First-principles data

## Fr$_{2}$Te$_{3}$ (Cmc2$_{1}$)
PET-MAD-S 1.6 (machine-learned potential) results
remark: without LO-TO splitting
highest optical phonon frequency at Γ: 153 cm^-1

## SnGe$_{3}$ (C2), (100) surface plane, hydrogen-terminated film, 4.2 Å thick
PET-MAD-S 1.6 (machine-learned potential) results
surface energy γ relative to the bulk crystal and gas-phase H$_{2}$: 0.447 J/m²

## BaO$_{3}$ (Aea2), substitutional phosphorus impurity at the oxygen site (P$_{O}$) (5-fold site), with 8.33% phosphorus
RS-DDH results
computed maximum gap around the Fermi energy: 3.382 eV
computed HOMO-LUMO energy gap ΔE$_{HL}$: 3.382 eV
net spin magnetisation per cell: 1 μB
largest local spin magnetic moment μ$_{spin}$: 0.118 μB

## NiAgCu3 (R3m)
EAM (force field) results
remark: without LO-TO splitting
highest optical phonon frequency at Γ: 258 cm^-1

## Rb3KNa2Bi2 (P3m1), neutral K-on-Rb antisite (next to 4 Bi, 3 Na and 4 Rb), 32-atom cell
HSE06 results
computed maximum gap around the Fermi energy: 0.384 eV
computed HOMO-LUMO energy gap ΔE$_{HL}$: 0.384 eV

## CaMg$_{5}$Ag$_{2}$ (Immm), (010) surface plane, film thickness 8.7 Å
PBEsol results
surface energy σ: 0.80 J/m²

## CdZn$_{3}$O$_{4}$ (P2$_{1}$), substitutional fluorine impurity at the oxygen site (F$_{O}$) (site 1 of 4), 1 in every 16 substituted
HSE06 results
computed maximum gap around the Fermi energy: 1.772 eV
computed HOMO-LUMO energy gap ΔE$_{HL}$: 0.000 eV
observed: CdZn3O4 (alloy, P63mc): band gap 2.46 eV (film, near-band-edge luminescence)

## Sr$_{2}$TiO$_{3}$F$_{2}$ (P4/nmm), (100) surface plane, film thickness 5.6 Å
r2SCAN results
surface energy σ: 0.86 J/m²

## Mg$_{14}$AgIn (P4/mmm)
r2SCAN-L results
DOS within ~0.4 eV of E$_{F}$: 0.420 states/eV per atom

## ZrSeTe (C2/m), freestanding sheet, 1L
LDA results
work function: 5.21 eV

## TiZn (P4/mmm), (101) surface plane, film thickness 18.0 Å
r2SCAN results
average nearest-neighbour interatomic distance: 2.736 Å
film thickness t from the outermost nuclear positions: 15.83 Å
shortest interatomic distance d$_{min}$: 2.726 Å

## Zn$_{4}$P$_{2}$BrCl (I$\bar{4}$)
SevenNet-0 (machine-learned potential) results
max. Γ phonon freq. (computed cell): 331.1 cm^-1
excess enthalpy over a mechanical mixture of I$\bar{4}$2d Zn$_{2}$PBr and I$\bar{4}$2d Zn$_{2}$PCl: 2.253 meV/atom

## Cu$_{2}$Ag$_{4}$ZnO$_{8}$ (I4/mmm)
LDA results
DOS within ~0.4 eV of E$_{F}$: 0.464 states/eV per atom

## TiNi$_{2}$Al$_{5}$ (I4/mmm), (100) surface plane, film thickness 5.9 Å
SG4 results
DOS within ~0.2 eV of E$_{F}$: 0.489 states/eV per atom

## TiOsRuSi (F$\bar{4}$3m)
HSE06 results
computed maximum gap around the Fermi energy: 0.782 eV
computed HOMO-LUMO energy gap ΔE$_{HL}$: 0.782 eV

## SrAuP (Immm)
r2SCAN results
remark: doubtful
DOS within ~0.4 eV of E$_{F}$: 0.092 states/eV per atom

## CoPdNi$_{3}$ (Cm), (010) surface plane, film thickness 7.6 Å
PBEsol results
work function: 4.60 eV

## chalcopyrite ZnSiSb$_{2}$
HSE06 results
remark: doubtful: it includes the strain energy of another functional's geometry
enthalpy of formation: -0.04 eV per atom

## FePtNi (C2), (100) surface plane, film thickness 8.5 Å
PBEsol results
DOS within ~0.2 eV of E$_{F}$: 0.989 states/eV per atom
DOS spin polarization near E$_{F}$: -63.27 %
largest local spin magnetic moment μ$_{spin}$: 3.031 μB

## RbK2BiI6 (R3)
HSE06 results
computed maximum gap around the Fermi energy: 3.853 eV
computed HOMO-LUMO energy gap ΔE$_{HL}$: 3.853 eV

## WRh$_{3}$ (P6$_{3}$/mmc)
PBEsol results
lattice constant a: 5.439 Å
lattice parameter c: 4.328 Å
observed: a = 5.453, c = 4.35 Å (ε', D019 Ni3Sn-type)

## NbRuAu (Cmcm)
MS-B86bl results
computed electronic band gap: 0.00 eV

## HfTa$_{6}$Mo$_{2}$ (C2/m)
SCAN+rVV10 results
remark: doubtful: it includes the strain energy of another functional's geometry
enthalpy of formation: -0.08 eV per atom

## Sr2SbBr (I41/amd)
PBEsol results
elastic modulus C$_{13}$: 9.71 GPa
elastic modulus C$_{33}$: 40.28 GPa
elastic modulus C$_{44}$: 12.07 GPa
VRH Poisson's ratio: 0.238
polycrystalline longitudinal sound velocity: 3.365 km/s
v$_{t}$ (polycrystal): 1.974 km/s